Calculations on a substitutional Li impurity at the Zn site (Li<sub>Zn</sub>) in Mg<sub>2</sub>ZnO<sub>3</sub> (space group P4<sub>2</sub>/mmc) (1 in 4) with HSE06 yield a theoretical largest gap near E<sub>F</sub> of 3.354 eV, a theoretical energy gap between occupied and unoccupied states of 0.000 eV, a total magnetic moment per cell of 1 Bohr magnetons and a highest spin moment of any atom of 0.139 Bohr magnetons. With HSE06, we obtain for SnSSe (space group R3m) a theoretical largest gap near E<sub>F</sub> of 1.354 eV and a theoretical energy gap between occupied and unoccupied states of 1.354 eV. Measurements on SnSSe (alloy, P-3m1) find a band gap of 1.59 eV (nanostructure, diffuse reflectance). Calculations on TlO<sub>3</sub>Cl (space group R3m) with HSE06 yield a theoretical largest gap near E<sub>F</sub> of 5.682 eV and a theoretical energy gap between occupied and unoccupied states of 5.682 eV. Calculations on Sr2GeTe4 (space group Ama2) with LDA yield a theoretical largest gap near E<sub>F</sub> of 0.601 eV and a theoretical energy gap between occupied and unoccupied states of 0.601 eV. Calculations on a substitutional Co impurity at the Mg site (Co<sub>Mg</sub>) in beta-NaFeO2-type MgSiN<sub>2</sub> (1 in 8) with r2SCAN yield a theoretical largest gap near E<sub>F</sub> of 2.061 eV and a theoretical energy gap between occupied and unoccupied states of 2.061 eV. Experimentally, undoped MgSiN2 (wurtzite-type superstructure, orthorhombic, Pna21) has a band gap of 5.6 eV (powder, X-ray absorption and emission spectroscopy). Calculations on a substitutional B impurity at the Ge site (B<sub>Ge</sub>) in thortveitite-type In<sub>2</sub>Ge<sub>2</sub>O<sub>7</sub> (1 in 6) with r2SCAN+D3(BJ)-ATM (remark: doubtful) yield a theoretical largest gap near E<sub>F</sub> of 1.489 eV. When undoped In2Ge2O7 (C2/m) is measured, the band gap is 4.43 eV. With HSE06, we obtain for a substitutional Ru impurity at the Zn site (Ru<sub>Zn</sub>) in chalcopyrite ZnGeP<sub>2</sub> (1 in 8) a theoretical largest gap near E<sub>F</sub> of 0.613 eV and a theoretical energy gap between occupied and unoccupied states of 0.000 eV. In the lab, undoped ZnGeP2 (I-42d) shows a band gap of 2.0 eV (single crystal, absorption edge and electroreflectance). With HSE06, we obtain for a neutral O interstitial (O<sub>i</sub>) in LiSr<sub>2</sub>AgO<sub>4</sub> (space group P4/mmm) (32-atom cell) a theoretical largest gap near E<sub>F</sub> of 2.248 eV and a theoretical energy gap between occupied and unoccupied states of 2.248 eV. With r2SCAN+D4+SOC, we obtain for a substitutional Si impurity at the Sb site (Si<sub>Sb</sub>) in Ga<sub>4</sub>P<sub>3</sub>Sb (space group P1) (1 in 4) a theoretical largest gap near E<sub>F</sub> of 0.671 eV and a theoretical energy gap between occupied and unoccupied states of 0.000 eV. Calculations on a substitutional Se impurity at the S site (Se<sub>S</sub>) (site 3 of 3) in La<sub>3</sub>CuSnS<sub>7</sub> (space group P6<sub>3</sub>) (1 in 28) with DD-RSH-CAM yield a theoretical largest gap near E<sub>F</sub> of 3.327 eV and a theoretical energy gap between occupied and unoccupied states of 3.327 eV. With HSE06+D3(BJ), we obtain for a neutral H interstitial in Hf3SnSe8 (space group P2/m) (24-atom cell) a theoretical largest gap near E<sub>F</sub> of 0.382 eV and a theoretical energy gap between occupied and unoccupied states of 0.000 eV. With evGW0@r2SCAN, we obtain for a substitutional C impurity at the N site (C<sub>N</sub>) (4-fold site) in LaTaN<sub>2</sub>O (space group Pmc2<sub>1</sub>) (1 in 16) (remark: doubtful) a theoretical largest gap near E<sub>F</sub> of 0.747 eV. When undoped LaTaN2O (perovskite) is measured, the optical gap is 2.0 eV (powder, from absorption onset wavelength, diffuse reflectance). With HLE17, we obtain for a substitutional F impurity at the Cl site (F<sub>Cl</sub>) (3-fold site) in Na<sub>2</sub>Mn<sub>3</sub>Cl<sub>8</sub> (space group R-3m) (1 in 16) a theoretical largest gap near E<sub>F</sub> of 3.385 eV and a theoretical energy gap between occupied and unoccupied states of 3.385 eV. With HSE06, we obtain for Pd substituting for Ni in HNiOCl (space group Cm) (1 in 9) a theoretical largest gap near E<sub>F</sub> of 3.089 eV, a theoretical energy gap between occupied and unoccupied states of 3.089 eV, a total magnetic moment per cell of 14 Bohr magnetons and a highest spin moment of any atom of 1.712 Bohr magnetons. Calculations on a neutral Sn-on-Si antisite (next to 1 Ge, 2 Si and 1 Sn) in Si5Ge4Sn (space group C2) (40-atom cell) with PBEsol yield a theoretical largest gap near E<sub>F</sub> of 0.302 eV and a theoretical energy gap between occupied and unoccupied states of 0.302 eV. Calculations on a neutral vacant Al site (Va<sub>Al</sub>) (site 1 of 3) in Ga<sub>5</sub>Al<sub>3</sub>P<sub>8</sub> (space group Pm) (32-atom cell) with LDA (remark: doubtful: the moment doesn't fit the electron count, so bands are partly filled on this k-mesh) yield a theoretical largest gap near E<sub>F</sub> of 1.081 eV and a theoretical energy gap between occupied and unoccupied states of 0.000 eV. With LAK, we obtain for a neutral Si-on-Ge antisite (Si<sub>Ge</sub>) (site 5 of 5) in Ge<sub>3</sub>Si (space group C2) (24-atom cell) a theoretical largest gap near E<sub>F</sub> of 1.225 eV and a theoretical energy gap between occupied and unoccupied states of 1.225 eV. With r2SCANh, we obtain for a substitutional S impurity at the Se site (S<sub>Se</sub>) in chalcopyrite CuAlSe<sub>2</sub> (space group I-42d) (1 in 16) a theoretical largest gap near E<sub>F</sub> of 2.234 eV and a theoretical energy gap between occupied and unoccupied states of 2.234 eV. In experiments on undoped CuAlSe2 (chalcopyrite, I-42d), the band gap is 2.67 eV. Calculations on Tl substituting for Sn (site 2 of 3) in SnGeTe2 (space group C2) (1 in 9) with HSE06 yield a theoretical largest gap near E<sub>F</sub> of 0.433 eV and a theoretical energy gap between occupied and unoccupied states of 0.000 eV. With HSE06, we obtain for a neutral vacant O site (Va<sub>O</sub>) (site 2 of 3) in GeSi<sub>4</sub>O<sub>10</sub> (space group F222) (30-atom cell) a theoretical largest gap near E<sub>F</sub> of 6.299 eV and a theoretical energy gap between occupied and unoccupied states of 6.299 eV. Calculations on a substitutional Mg impurity at the Cu site (Mg<sub>Cu</sub>) in Cu<sub>2</sub>MnZrS<sub>4</sub> (space group Fmm2) (1 in 8) with DD-r2SCANH (remark: doubtful) yield a theoretical largest gap near E<sub>F</sub> of 0.844 eV. With M06-SX, we obtain for a substitutional Ir impurity at the Ti site (Ir<sub>Ti</sub>) in orthorhombic BaTiO<sub>3</sub> (25% Ir) a theoretical largest gap near E<sub>F</sub> of 1.407 eV, a theoretical energy gap between occupied and unoccupied states of 1.356 eV, a total magnetic moment per cell of 1 Bohr magnetons and a highest spin moment of any atom of 0.697 Bohr magnetons. As measured, BaTiO3 (P4mm) has a band gap of 3.3 eV (n-type). With r2SCANh, we obtain for a neutral vacant Zn site (Va<sub>Zn</sub>) in Mg<sub>3</sub>CdZn<sub>2</sub>O<sub>6</sub> (space group C222) (48-atom cell) a theoretical largest gap near E<sub>F</sub> of 1.983 eV, a theoretical energy gap between occupied and unoccupied states of 0.440 eV, a total magnetic moment per cell of 2 Bohr magnetons and a highest spin moment of any atom of 0.616 Bohr magnetons. With DD-r2SCANH, we obtain for a substitutional Te impurity at the S site (Te<sub>S</sub>) (site 5 of 5) in Mg<sub>2</sub>Cd<sub>2</sub>ZnS<sub>5</sub> (space group Imm2) (1 in 15) a theoretical largest gap near E<sub>F</sub> of 3.403 eV and a theoretical energy gap between occupied and unoccupied states of 3.403 eV.